Rh2CuAl (Fm-3m), (110) surface plane, 4.2 Å thick film / DFT (r2SCAN) (remark: doubtful) / density of states within about 0.2 eV of the Fermi level: 1.009 states/eV per atom
HfZr2CN2 (I4/mmm), (110) surface plane, 4.6 Å thick film / hybrid DFT (HSE06) / density of states within about 0.2 eV of the Fermi level: 0.367 states/eV per atom
layered perovskite Sr2RuO4 (I4/mmm) / r2SCAN+rVV10 / density of states within about 0.4 eV of the Fermi level: 0.456 states/eV per atom
Ba4SSe3 (R-3m), (11-20) surface plane, 4.6 Å thick film / DFT (r2SCAN) / surface energy: 0.6 J/m²
In3P2As (Pmm2) / DFT (r2SCAN) / lattice constant a: 4.224 Å / lattice constant b: 12.68 Å / lattice constant c: 5.965 Å / density: 5.004 g/cm³ / mean distance to the nearest neighbour: 2.573 Å / mean distance from As to its 4 nearest neighbours: 2.626 Å
FePt2Zn (P4/mmm), (110) surface plane, 9.8 Å thick film / DFT-PBEsol / work function: 5.0 eV
Sr3Cu2Sn7 (P2/m), neutral Sr vacancy (next to 4 Cu and 10 Sn), 24-atom cell, from the pure elements / DFT (r2SCAN) / defect formation energy: 3.0 eV
U2Co3Si (P63/mmc), (10-10) surface, 8.7 Å film / DFT (LDA) / work function: 3.7 eV
BaAlGaSe4 (Ama2) / DFT-PBEsol / theoretical band gap: 2.3 eV
MgPbF6 (R-3) / DFT (r2SCAN) / lattice constant a: 5.185 Å / lattice constant c: 14.16 Å / density: 5.220 g/cm³ / mean distance to the nearest neighbour: 1.994 Å / shortest distance between two atoms: 1.982 Å [measured: a = 5.25, c = 13.96 Å (diffraction)]
cubic CaSiO3 perovskite (Pm-3m), Rh incorporated on the Si sublattice (RhSi), 1 out of 8 / DFT (LDA) / substitution energy: 8.1 eV
BaPt2In (P6_3/mmc), (11-20) surface plane, 11.6 Å thick film / r2SCAN+SOC (remark: doubtful) / density of states within about 0.2 eV of the Fermi level: 0.519 states/eV per atom
CsRbO (R3m), (11-20) surface plane, 6.2 Å thick film / DFT-PBEsol / mean distance to the nearest neighbour: 2.572 Å / distance between the film's outermost nuclei: 4.406 Å / shortest distance between two atoms: 2.499 Å
wolframite InNbO4, Pb incorporated on the Nb sublattice (PbNb), 1 out of 4 / hybrid DFT (HSE06) / theoretical widest gap near the Fermi level: 3.498 eV / theoretical gap between filled and empty levels: 0.000 eV / net spin moment of the cell: 1 μB / largest spin moment on one atom: 0.240 μB
WAlO4 (Cmmm), Lu substituting for W, 1 in 4 / hybrid DFT (HSE06) (remark: doubtful: the average over energy may be far from the value at the Fermi level itself, and can even change the other way) / density of states within about 0.4 eV of the Fermi level: 0.114 states/eV per atom
Y4N3 (I4/mmm), (100) surface plane, 7.3 Å thick film / DFT (r2SCAN) / surface energy: 1.1 J/m²
K4BeP2 (R-3m), (11-20) surface plane, 13.8 Å thick film / WC / ionization potential: 2.5 eV
BaZnTiSe4 (P4/nbm), (101) surface plane, 9.6 Å thick film / HSEsol+SOC / theoretical band gap: 2.4 eV
Ru4Al5Ge (Cmmm) / PBEsol+DMFT / largest lasting moment of a d shell in the paramagnet: 0.033 μB / largest instantaneous moment of a d shell: 1.381 μB / mass enhancement of the quasiparticles: 1.062
FeAl6 (Cmcm), Sn substituting for Al (site 1 of 3), 1 in 24 / DFT-PBEsol / density of states within about 0.4 eV of the Fermi level: 0.355 states/eV per atom
Sr3HfFe2O9 (P-3m1) / SevenNet-0 (machine-learned potential) / shear modulus (Hill average): 41.00 GPa / Young's modulus (Hill average): 109.4 GPa / elastic constant C11: 177.9 GPa / elastic constant C12: 80.82 GPa / elastic constant C13: 69.06 GPa / elastic constant C33: 191.9 GPa
WOF3 (Cmcm) / r2SCAN+SOC / density of states within about 0.2 eV of the Fermi level: 0.622 states/eV per atom
PdNF (P-1), neutral vacant F site (VF), pure-element reservoirs, 36-atom supercell / DFT (r2SCAN) (remark: doubtful: it relaxed to a cell whose proportions differ from the given one's by over 8%) / defect formation energy: 3.4 eV
HfFeGe (P4/nmm), (001) surface plane, 12.4 Å thick film / SevenNet-l3i5 (machine-learned potential) / surface energy: 1.0 J/m²